{"formula": "tetragonal LaYGa2O6", "sg": "I-42m", "xc": "MACE-MPA-0 (machine-learned potential)", "mean atomic volume [Å³ per atom]": 12}
{"formula": "(11-20) hexagonal Pd2BiSb surface", "sg": "P-6m2", "case": "10.5 Å thin film", "xc": "DFT (PBE)", "electronic density of states near the Fermi level (within about 0.2 eV) [states/eV per atom]": 0.525}
{"formula": "(11-20) rhombohedral CdIn4As4S surface", "sg": "R3m", "case": "4.3 Å thin film", "xc": "DFT (PBE)", "EA [eV]": 3.7}
{"formula": "monoclinic ordered FeTe0.5S1.5", "sg": "Pm", "xc": "DFT (PBEsol)", "calculated Eg [eV]": 0.2}
{"formula": "tetragonal BaTi2Sb2S", "sg": "P4/mmm", "case": "neutral V_Ba center, pure-element reservoirs, 24-atom supercell", "xc": "PET-OMat-S (machine-learned potential)", "defect formation energy [eV]": 2.5}
{"formula": "monoclinic Cs2AuCuO2", "sg": "C2/m", "case": "Zn_Cu center, on 1 of 6 sublattice sites", "xc": "DFT (PBE)", "calculated largest energy gap near the Fermi level [eV]": 0.903, "calculated occupied-unoccupied gap [eV]": 0.000}
{"formula": "tetragonal Ti2CO2", "sg": "I-4m2", "case": "sheet, 3L", "xc": "PBE+D3(BJ)", "calculated smallest valence-to-conduction band gap at the same k-point [eV]": 0.944}
{"formula": "tetragonal Hf2TaC3", "sg": "I4/mmm", "case": "neutral V_Ta center, pure-element reservoirs, 30-atom supercell", "xc": "DFT (PBEsol)", "remark": "doubtful: it includes the strain energy of another functional's geometry", "defect formation energy [eV]": 7.2}
{"formula": "WMoSe2Te2", "sg": "P-6m2", "case": "neutral Se-on-W antisite, 24-atom cell", "xc": "DFT (PBE)", "calculated occupied-unoccupied gap [eV]": 0.000}
{"formula": "cubic CoFe", "sg": "Pm-3m", "case": "neutral Fe_Co center, supercell size: 32 atoms", "xc": "DFT (PBEsol)", "average outward relaxation of the first-neighbor shell around the defect [Å]": -0.002, "displacement d_max of the most displaced host atom [Å]": 0.005}
{"formula": "thorite (ThSiO4)", "xc": "LAK", "ΔEf [eV per atom]": -3.7, "experiment": "formation enthalpy -2118 kJ/mol, or -3.658 eV per atom (by oxide melt solution calorimetry)"}
{"formula": "(11-20) rhombohedral Y2Pt2BiSb surface", "sg": "R3m", "case": "9.4 Å thin film", "xc": "PET-OMat-S (machine-learned potential)", "surface energy σ [J/m^2]": 1.0}
{"formula": "rock-salt NbC", "sg": "Fm-3m", "xc": "DFT (PBEsol)", "electronic density of states near the Fermi level (within about 0.2 eV) [states/eV per atom]": 0.372, "mean Fermi velocity ⟨vF⟩ [10⁵ m/s]": 7.968}
{"formula": "monoclinic Al4HfZrC5", "sg": "Cm", "case": "Ga_Al center (site 1 of 4), on 1 of 12 sublattice sites", "xc": "DFT (PBE)", "electronic density of states near the Fermi level (within about 0.4 eV) [states/eV per atom]": 0.153}
{"formula": "(001) C54 TiSi2 surface", "case": "10.7 Å thin film", "xc": "DFT (PBE)", "electronic density of states near the Fermi level (within about 0.2 eV) [states/eV per atom]": 0.613}
{"formula": "tetragonal FeCoNi2", "sg": "P4mm", "xc": "PET-OMat-S (machine-learned potential)", "bulk modulus [GPa]": 176}